DFT results

Li4TeO5 (P-1), -1.5% biaxial strain in the (010) plane by DFT (PBEsol) -> maximum distance from Li to its first-shell neighbors 2.479 Å, strain along the (010) plane normal 1.199 %
HfTiO4 (I-4m2) by GW (G₀W₀@PBE) -> theoretical direct band gap 4.258 eV
CsPd2O3 (R-3m) by DFT (PBEsol) -> electron band mass 3.59 m0
BaCaHf2O6 (P4/mmm), at 5 GPa by GLLB-SC -> electron band mass 0.57 m0
Zr6CN5 (P-3m1) by DFT (PBE) -> formation energy from the elements -1.6 eV/atom
2H-SiC (P63mc), +2.4% biaxial strain in the (10-10) plane, other dimensions held by AM05 (remark: without LO-TO splitting) -> highest optical phonon frequency at Γ 785 cm^-1 [measured: unstrained SiC (3-layer polytype, F-43m): highest zone-centre phonon = 795 cm⁻¹ (Raman)]
CaH2 (P42/nmc), at 16 GPa by DFT (PBE) -> volume 11 Å3/atom [measured: CaH2 (Pnma) at ambient pressure: volume = 12.25 Å³/atom (150 K, diffraction)]
Li2SrTaNbO7 (P4/nmm) by HSE06@PBE -> theoretical band-gap energy 3.6 eV
PbSnNCl (R3m) by DFT (PBEsol) (remark: doubtful) -> average v_F 4.819 10⁵ m/s
GdYTe2 (P-6m2), -1.2% biaxial strain in the (11-20) plane by DFT (PBEsol) (remark: doubtful) -> D(E) averaged from about 0.2 eV below to about 0.2 eV above E_F 0.992 states/eV per atom, spin polarisation near the Fermi level -29.52 %
cubic Laves phase LaIr2, -4.5% biaxial strain in the (001) plane, other dimensions held by DFT (PBE) -> energy difference ΔE with respect to the unstrained lattice 109.0 meV per atom, average in-plane normal stress (+ tensile, − compressive) -22.29 GPa
Co2PdSi6 (P-3m1) by PET-OMat-S (machine-learned potential) -> formation energy from the elements -0.4 eV/atom
ordered Zr0.5Ti0.5N (R-3m) by DFT (PBEsol) -> D(E) averaged from about 0.2 eV below to about 0.2 eV above E_F 0.386 states/eV per atom, average v_F 7.024 10⁵ m/s
ScTlS2 (P63/mmc), +1.8% shear strain between [0001] and [1-100] by DFT (LDA) (remark: doubtful) -> electron band mass 0.87 m0
chalcopyrite AgGaSe2 by DFT (PBE) -> theoretical band-gap energy 0.2 eV [measured: band gap = 1.83 eV]
ordered MnS0.5Se0.5 (P4mm) by PBE+D3(BJ) -> magnetic moment per atom 0.7 μ_B/atom
α-LiFeO2-type LiInO2, -3% biaxial strain in the (001) plane by PBEsol+D3(BJ) -> volume 11 Å3/atom
PtHgSeTe (P4/mmm), on the lattice of PtPbSeTe by DFT (PBEsol) -> theoretical band-gap energy 0.0 eV
HfZrTi2S8 (C2/m) by r²SCAN+rVV10 (remark: doubtful: it includes the strain energy of another functional's geometry) -> formation energy from the elements -1.7 eV/atom
ZnSc2O4 (Fd-3m) by MACE-MPA-0 (machine-learned potential) -> polycrystalline longitudinal sound velocity 7.691 km/s, isotropic aggregate V_S 4.060 km/s, elastic Debye temperature θ_D 586.3 K
cubic perovskite CsMgF3, +3% uniaxial strain along [111] by PBE+D3(BJ) -> electron band mass 0.44 m0
CaHBr (P4/nmm), +1% biaxial strain in the (001) plane by GW (G₀W₀@PBE) -> theoretical band-gap energy 6.1 eV
BaPd2P2 (I4/mmm), started as I4/mmm by DFT (PBEsol) (remark: without LO-TO splitting) -> highest optical phonon frequency at Γ 294 cm^-1
IrPt (R-3m) by DFT (r2SCAN) -> D(E) averaged from about 0.4 eV below to about 0.4 eV above E_F 1.182 states/eV per atom
MgLa2Ge2 (P4/mbm) by DFT (PBEsol) -> ρ 5.907 g cm⁻³, mean NN distance 2.854 Å, unit cell dimension a 7.520 Å, unit-cell edge length c 4.448 Å, mean distance d_avg of the 15 nearest atoms from the La site 3.505 Å [measured: a = 7.591, c = 4.486 Å (powder X-ray diffraction)]
Cd5S2SeTe2 (I-4m2), +2.4% uniaxial strain along [001], other dimensions held by DFT (PBE) -> energy difference ΔE with respect to the unstrained lattice 2.766 meV per atom, longitudinal stress in uniaxial tension (+) or compression (−) 1.230 GPa
MgIn2GeO6 (R3) by DFT (PBEsol) -> formation energy from the elements -1.9 eV/atom
Ge2NCl, 2D sheet, -1% biaxial strain in its plane by DFT (LDA) -> theoretical band-gap energy 0.6 eV
cubic LuH2, -3% biaxial strain in the (001) plane by WC (remark: without LO-TO splitting) -> highest optical phonon frequency at Γ 1261 cm^-1 [measured: unstrained LuH2 (Fm-3m): highest zone-centre phonon = 1200 cm⁻¹ (powder, Raman spectroscopy)]
ordered Zn0.25Cd0.75S (P-43m), P-42m order by DFT (PBE) -> unit cell dimension a 5.808 Å, ρ 4.500 g cm⁻³, mean NN distance 2.449 Å
Mn2NiS2Se (P3m1), +1% biaxial strain in the (11-20) plane by PET-OMat-S (machine-learned potential) -> volume 16 Å3/atom
ordered CdSe0.25Te0.75 (P3m1), -2% biaxial strain in the (0001) plane by DFT (PBE) (remark: doubtful: the gap is so narrow that the bands may be inverted) -> electron band mass 0.04 m0